Calculated properties

According to SevenNet-0 (machine-learned potential), hexagonal HfTaN2 (P-6m2) has a lowest optical phonon at the zone centre (negative if imaginary) of 97.56 cm⁻¹.

At the r²SCAN+rVV10 level, rhombohedral Ga2AlB3N6 (R3) (at 3 GPa) shows an electron effective mass of 0.44 m_e.

According to LDA, rhombohedral PbHg2I6 (R3m) has an electron effective mass of 0.36 m_e.

At the PBEsol level, sulvanite-type copper tantalum selenide (P-43m) (+0.8% uniaxial strain along [111]) shows a hole mass (harmonic mean over directions) of 0.586 m_e, an energy relative to the unstrained cell of 0.231 meV/atom and a uniaxial stress, positive in tension of 0.413 GPa.

At the LDA level, orthorhombic HfMoTe4 (Pmn2_1) shows a density of states within about 0.4 eV of the Fermi level of 0.541 states/eV per atom.

At the LAK level, cubic perovskite SrNbO3 (remark: doubtful) shows a density of states within about 0.2 eV of the Fermi level of 0.268 states/eV per atom.

According to PBE, rhombohedral HfWC2 (R-3m) (+1% uniaxial strain along [1-100]) has a density of states within about 0.2 eV of the Fermi level of 0.286 states/eV per atom, a mean Fermi velocity of 5.991 10⁵ m/s, an energy relative to the unstrained cell of 1.657 meV/atom and a uniaxial stress, positive in tension of 4.707 GPa.

At the LDA level, trigonal Ti4S4Se3Te (P3m1) (remark: doubtful: it includes the strain energy of another functional's geometry) shows a formation energy of -1.2 eV/atom.

According to PBE, monoclinic Mg2ZnO3 (C2/m) (-3% biaxial strain in the (010) plane) has a calculated band gap of 3.0 eV.

At the PBE0@PBE level, a freestanding sheet of germanium monosulfide (-2.4% biaxial strain in its plane) shows a calculated band gap of 3.0 eV.

According to LDA, hexagonal W3MoS8 (P-6m2) has a calculated smallest direct gap of 1.497 eV. Experiment gives Mo0.25W0.75S2 (alloy, P63/mmc) an optical gap of 1.9 eV (1 layer, reflectance contrast at room temperature).

At the vdW-DF-cx level, triclinic InAl2GaAs3Sb (P1) shows an electron effective mass of 0.05 m_e.

At the PBE level, trigonal Zn8S3Se3Te2 (P3m1) shows a volume of 24 Å³/atom.

At the vdW-DF-cx level, tetragonal SnCdO2 (P4mm) (remark: doubtful: the average over energy may be far from the value at the Fermi level itself, and can even change the other way) shows a density of states within about 0.4 eV of the Fermi level of 0.300 states/eV per atom.

According to PET-OMat-S+D3(BJ) (machine-learned potential), rhombohedral Zr3Si3N8 (R3) (remark: without LO-TO splitting) has a highest zone-center phonon of 903 cm-1.

At the PET-OMat-S (machine-learned potential) level, trigonal CdHgSe2 (P3m1) (remark: without LO-TO splitting) shows a highest zone-center phonon of 168 cm-1.

At the PBEsol level, tetragonal Nb2CN (P4/nmm) (+3% uniaxial strain along [001]) shows a density of states within about 0.2 eV of the Fermi level of 0.456 states/eV per atom.

At the PET-OMat-S (machine-learned potential) level, trigonal MgHgZn2S4 (P3m1) (-2.4% biaxial strain in the (0001) plane) shows an energy relative to the unstrained cell of 8.609 meV/atom and a mean in-plane stress, positive in tension of -2.652 GPa.

At the PBE+D3(BJ) level, monoclinic BiSbSeTe2 (P2_1/m) (+2.4% uniaxial strain along [100]) shows a volume of 31 Å³/atom.

At the SCAN level, a freestanding sheet of SnGeHf2O6 shows a calculated band gap of 3.5 eV.

According to PBE+D3(BJ), trigonal GeSSe (P3m1) (+2% uniaxial strain along [11-20]) has a mean transverse strain of -0.700 %.

According to PBE0, AgP2 (P21/c) has a calculated smallest direct gap of 2.040 eV.

According to r²SCAN, hcp Ta (P63/mmc) has a density of states within about 0.2 eV of the Fermi level of 1.252 states/eV per atom.

At the MACE-MPA-0 (machine-learned potential) level, NiSi2 (Fm-3m) shows a shear modulus (Hill average) of 49.87 GPa, a Young's modulus (Hill average) of 135.8 GPa, an elastic constant C11 of 219.6 GPa, an elastic constant C12 of 135.8 GPa and an elastic constant C44 of 56.00 GPa.

At the PBEsol level, cubic Cs2LuAgI6 (Fm-3m) shows a volume of 41 Å³/atom.

According to LDA, hexagonal Ag3Cu2In (P-6m2) (remark: doubtful: it includes the strain energy of another functional's geometry) has a formation energy of 0.2 eV/atom.

At the GFN1-xTB (tight binding) level, monoclinic In3Ga3Al2N8 (Cm) shows a volume of 14 Å³/atom.

According to RPBE, cubic SnSiO4 (F-43m) (at 1 GPa) has a calculated smallest direct gap of 3.155 eV.

According to r²SCAN+D3(BJ), beta-tin Ge (I41/amd) has a density of states within about 0.2 eV of the Fermi level of 0.363 states/eV per atom and a mean Fermi velocity of 14.09 10⁵ m/s.

At the LDA level, orthorhombic ZrSi2CGe2 (Imm2) shows a lowest optical phonon at the zone centre (negative if imaginary) of 89.09 cm⁻¹.

At the LDA level, Ga3AlAs4 (P3m1) (at 4 GPa) shows an electron effective mass of 0.10 m_e.

According to r²SCAN, Heusler Ni2MnGe (Fm-3m) (at 3 GPa) has a calculated band gap of 0.0 eV.